Computed values

## Ni3CuSi2 (P6/mmm)
MACE-MPA-0 (machine-learned potential) results
remark: without LO-TO splitting
maximum zone-center phonon frequency (no LO-TO splitting): 390 cm⁻¹

## argutite (GeO2), uniaxial [001] strain of -1%
hybrid DFT (HSE06) results
calculated minimum direct energy gap: 3.811 eV
experiment: unstrained GeO2 (rutile, P42/mnm): band gap = 4.68 eV (10 K, optical absorption)

## Pt2IrW3 (P4/mmm)
PET-OMat-S (machine-learned potential) results
E_f: -0.2 eV/atom

## InPdRuCa (F-43m)
PET-OMat-S (machine-learned potential) results
polycrystalline P-wave velocity: 4.345 km s⁻¹
isotropic aggregate V_S: 2.277 km s⁻¹
elastic-constant Debye temperature T_D: 285.9 K

## Pt2CuAl3 (P-3m1)
hybrid DFT (HSE06) results
mean atomic volume: 14 A^3/atom

## Sc2O2BrI (P4mm)
r2SCAN+D3(BJ) results
direction-averaged hole mass m_h (harmonic mean): 0.578 mₑ

## Cu7Ru (Fm-3m)
HLE17 results
electronic DOS in a window of about ±0.2 eV centered on the Fermi energy: 0.446 states/eV per atom

## AuCs5O2Se (P4/mmm), at the lattice parameters of Cs5AuO2Te
DD-r2SCANH results
calculated minimum direct energy gap: 3.531 eV

## ZrGeO4 (I4_1md), at the lattice parameters of ZrPbO4
hybrid DFT (HSE06) results
average nearest-neighbor distance ⟨d_NN⟩: 2.009 Å
average Ge-site bond length (6 nearest neighbors): 2.058 Å

## ordered Mg0.25Hg0.75Se (P-43m)
vdW-DF-C09 results
remark: doubtful: it includes the strain energy of another functional's geometry
E_f: -0.4 eV/atom

## Tl2GeSeTe (P21/m)
DFT (r2SCAN) results
mass density: 7.194 g/cm3
average nearest-neighbor distance ⟨d_NN⟩: 2.791 Å
a: 8.859 Å
lattice constant b: 4.231 Å
c-axis lattice parameter: 9.156 Å
∠(a, c) of the conventional cell: 112.3 °

## BaIn2Te3Se (C2)
DFT (r2SCAN) results
electron band mass: 0.30 mₑ

## NaSrBa2 (F-43m), at the lattice parameters of Ba2SrCa
rev-vdW-DF2 results
electronic DOS in a window of about ±0.2 eV centered on the Fermi energy: 1.488 states/eV per atom

## ordered Ga0.5Al0.5As (R3m)
HSE12s results
calculated band gap E_g: 2.0 eV

## AgBaGe3 (I4mm)
WC results
electronic DOS in a window of about ±0.2 eV centered on the Fermi energy: 0.227 states/eV per atom

## Hf2Zr2N3 (I4/mmm)
MACE-MPA-0 (machine-learned potential) results
remark: without LO-TO splitting
maximum zone-center phonon frequency (no LO-TO splitting): 482 cm⁻¹

## Na2GaAlO4 (I-4)
DFT (LDA) results
min. optical phonon freq. at Γ (imag. as negative): 156.8 cm⁻¹

## SnPbMg2Te4 (P2/m)
DFT (PBEsol) results
average Te-site bond length (6 nearest neighbors): 3.081 Å

## MgCu2SiSeTe3 (Cm), +2.25% biaxial strain in the (001) plane
DFT (r2SCAN) results
min. optical phonon freq. at Γ (imag. as negative): 53.04 cm⁻¹

## Zn4CdSe2Te3 (R3m), uniaxial [1-100] strain of -2%
hybrid DFT (HSE06) results
remark: without LO-TO splitting
maximum zone-center phonon frequency (no LO-TO splitting): 224 cm⁻¹

## NbBiBa2O6 (C2/m)
r2SCAN+D3(BJ)-ATM results
E_f: -2.7 eV/atom

## Ga3InSb2As2 (Amm2)
HISS results
remark: without LO-TO splitting
maximum zone-center phonon frequency (no LO-TO splitting): 246 cm⁻¹

## BiPSe3 (R3m), at 3 GPa
r2SCAN+D3(BJ) results
a: 3.821 Å
c-axis lattice parameter: 27.42 Å
mass density: 6.854 g/cm3
average nearest-neighbor distance ⟨d_NN⟩: 2.679 Å
average P-site bond length (6 nearest neighbors): 2.628 Å

## ordered Ga0.875Al0.125S (P3m1), uniaxial [11-20] strain of +1%
rVV10 results
min. optical phonon freq. at Γ (imag. as negative): 15.25 cm⁻¹

## AlZnCuPd (P4mm)
hybrid DFT (HSE06) results
remark: doubtful: it includes the strain energy of another functional's geometry
E_f: -0.5 eV/atom

## SnZnScMg (F-43m)
DFT (PBEsol) results
min. optical phonon freq. at Γ (imag. as negative): 111.5 cm⁻¹

## NbW3C4 (P-6m2)
DFT (PBEsol) results
mean atomic volume: 11 A^3/atom

## Pd3Pt2 (I4/mmm), (110) in-plane biaxial strain of +1.5%
DFT (r2SCAN) results
a: 2.759 Å
c-axis lattice parameter: 19.89 Å
mass density: 15.57 g/cm3
average nearest-neighbor distance ⟨d_NN⟩: 2.758 Å
d_min(Pd–first shell): 2.757 Å
distance from palladium to the furthest atom in its first coordination sphere: 2.815 Å

## Mg3BN3 (P4/mmm), (001) in-plane biaxial strain of -2%
DFT (PBEsol) results
remark: without LO-TO splitting
maximum zone-center phonon frequency (no LO-TO splitting): 1759 cm⁻¹

## Be2CdZn2Te5 (R3m)
DFT (PBEsol) results
remark: without LO-TO splitting
maximum zone-center phonon frequency (no LO-TO splitting): 477 cm⁻¹

## Ni2Mo3V3 (R32)
DFT (LDA) results
magnetic moment per atom: 0.0 μ_B/atom

## Cu4PtNb (F-43m), (110) in-plane biaxial strain of -1.6%
DFT (r2SCAN) results
mass density: 11.89 g/cm3
average nearest-neighbor distance ⟨d_NN⟩: 2.491 Å
d_min(Pt–first shell): 2.758 Å
distance from platinum to the furthest atom in its first coordination sphere: 2.945 Å
out-of-plane strain normal to (110): 1.470 %